DFT results

WGe2 (I4/mmm, tetragonal) was studied in PET-OMAD-S (machine-learned potential), where its V/N equals 15 Å^3/atom.

orthorhombic PtSi was studied in PBE, where its formation energy from the elements equals -0.7 eV/atom. Experimentally, it has a formation enthalpy of -120 kJ/mol (298.15 K).

Within LDA, a (100) slab of tetragonal YOCl (film thickness 3.9 Å) (remark: doubtful: it includes the strain energy of another functional's geometry) is found to have a surface energy per unit area of 0.7 J m⁻².

Within r2SCAN, a P-for-Te substitution (PTe) (site 5 of 6) in a sheet of InSb3Te6 (16.7% P substitution) is found to have a calculated largest energy gap near the Fermi level of 0.218 eV and a calculated occupied-unoccupied gap of 0.000 eV.

L10 NiCu (P4/mmm) was studied in LDA (remark: doubtful: it includes the strain energy of another functional's geometry), where its formation energy from the elements equals 0.1 eV/atom.

The (11-20) surface of Pb4S3Se (R-3m) (8.4 Å film) was studied in PBE (remark: doubtful: it includes the strain energy of another functional's geometry), where its surface energy per unit area equals 0.3 J m⁻².

A two-dimensional structure of MgSnO2 (Aem2, orthorhombic) (1L) was studied in HSE06@PBE, where its electron affinity (EA) equals 3.0 eV.

Within HSEsol, N substituting for C in a sheet of C (5.56% N) is found to have a calculated occupied-unoccupied gap of 0.000 eV.

Within PBE0, a (001) slab of VCa2N3 (C2/c, monoclinic) (film thickness 17.2 Å) is found to have a calculated direct gap E_g,dir of 3.430 eV.

A neutral Sc-on-Se antisite in Sc3NSe3 (P-62m) (28-atom cell, from the pure elements) was studied in PBE+D3(BJ), where its E_f equals 1.4 eV.

A B-for-Si substitution (BSi) (site 2 of 2) in GeSi5N8 (I-4, tetragonal) (1 out of 10) was studied in SevenNet-0 (machine-learned potential), where its ΔE_sub equals 2.2 eV.

A Re-for-Mo substitution (ReMo) in MoWS2Te2 (P-6m2, hexagonal) ((0001) biaxial strain ε_∥ = -1.6% (ordered-cell indexing), 1 of 4 sublattice sites) was studied in r2SCAN+rVV10, where its calculated occupied-unoccupied gap equals 0.000 eV.

ZnCuAg (Imma, orthorhombic) was studied in SCAN, where its electronic DOS in a window of about ±0.4 eV centered on the Fermi energy equals 0.325 states/eV per atom.

Within revPBE, a Cl-for-S substitution (ClS) (site 2 of 2) in 4H-ZnS (25% Cl-doped, under +2.4% (0001) epitaxial strain) (remark: doubtful) is found to have a net μ_spin per cell of 0.225 Bohr magnetons and a largest single-site spin moment (m_max) of 0.062 Bohr magnetons.

A (10-10) slab of MoTaN2 (P-3m1, trigonal) (film thickness 7.5 Å) was studied in PBEsol, where its vacuum work function equals 4.5 eV.

Within PET-OMat-S (machine-learned potential), a (110) slab of InSb (film thickness 13.9 Å) is found to have a surface energy per unit area of 0.3 J m⁻².

Within MACE-MPA-0 (machine-learned potential), a neutral vacant O site (VO) (next to 2 Ge) in GeSiN2O (Cm, monoclinic) (relative to the pure elements, supercell of 30 atoms) is found to have an E_f of 3.7 eV.

An Al-for-Sn substitution (AlSn) (site 1 of 2) in a sheet of Sn3Se2S4 (1 out of 12) was studied in r2SCAN, where its vacuum work function equals 6.8 eV.

A neutral vacant Si site (VSi) in LiNbO3-type MgSiO3 (supercell size: 40 atoms) was studied in rSCAN, where its calculated largest energy gap near the Fermi level equals 5.558 eV and its calculated occupied-unoccupied gap equals 0.000 eV. In experiments on undoped MgSiO3 (enstatite, Pbca), the band gap is 8.8 eV (300 K, normal-incidence specular reflectance).

Within PBEsol, a (10-10) slab of wurtzite ZnSe (film thickness 6.9 Å) is found to have an ionization energy of 5.7 eV. Experimentally, ZnSe (phase not stated) has an ionisation energy of 6.82 eV (photothreshold).

Within PBE, a (11-20) slab of CoAl (P-6m2, hexagonal) (film thickness 8.1 Å) is found to have a vacuum work function of 3.9 eV.

Al2GaInSe2S4 (Pm, monoclinic) was studied in PET-OMat-S (machine-learned potential), where its V/N equals 25 Å^3/atom.

A neutral interstitial Ar atom (Ar_{i}) in Mo2TiWS8 (P-6m2, hexagonal) (relative to the pure elements, supercell of 36 atoms) was studied in rev-vdW-DF2, where its E_f equals 1.8 eV.

A film, in (0001) orientation, of Ag (thickness ≈ 12 Å, Au substituted for the outermost Ag) was studied in PBEsol, where its mean nearest-neighbor separation equals 2.857 Å, its thickness between the outermost atoms equals 9.366 Å and its substituent–host NN distance in the slab equals 2.886 Å.

Within PET-OMat-S (machine-learned potential), an Al-for-Ga substitution (AlGa) (next to 3 As and 1 P) in Ga4In2PAs5 (Pmm2, orthorhombic) (1 out of 8) is found to have a ΔE_sub of -0.3 eV.

Within Tersoff (force field), Si3Ge5 (P-43m, cubic) is found to have a maximum zone-centre vibrational frequency of the computational cell of 438.7 cm⁻¹ and an enthalpy of mixing ΔH_mix with respect to pure Fd-3m germanium and Fd-3m silicon of 7.829 meV per atom.

A (100) slab of AlGa4P5 (I-4m2, tetragonal) (film thickness 3.9 Å) was studied in PBE+D3(BJ) (remark: doubtful: it includes the strain energy of another functional's geometry), where its surface energy per unit area equals 0.9 J m⁻².

Within r2SCAN, a (010) slab of NiRuGeSi (Pmn2_1, orthorhombic) (film thickness 5.5 Å) is found to have a vacuum work function of 4.8 eV.

Within SevenNet-0 (machine-learned potential), neutral Te on the Sb site (TeSb) in ScGe2SbTe5 (P3m1, trigonal) (relative to the pure elements, supercell of 36 atoms) (remark: doubtful: it includes the strain energy of another functional's geometry) is found to have an E_f of 0.5 eV.

A (001) slab of clinoenstatite-type MgGeO3 (film thickness 10.2 Å) was studied in PW91, where its calculated direct gap E_g,dir equals 2.667 eV. Experiment gives bulk MgGeO3 (Pbca) an optical gap of 5.68 eV (polycrystal, 295 K, diffuse reflectance).

A neutral vacant Nb site (VNb) in NbTaC2 (R-3m, rhombohedral) (supercell size: 28 atoms) was studied in r2SCAN, where its mean outward NN displacement Δr around the defect equals 0.038 Å and its maximum host-atom displacement equals 0.116 Å.

An I-for-S substitution (IS) (site 3 of 4) in W2NbS4Se2 (Cm, monoclinic) (1 out of 12) was studied in PBE+D3(BJ), where its electronic DOS in a window of about ±0.4 eV centered on the Fermi energy equals 0.237 states/eV per atom.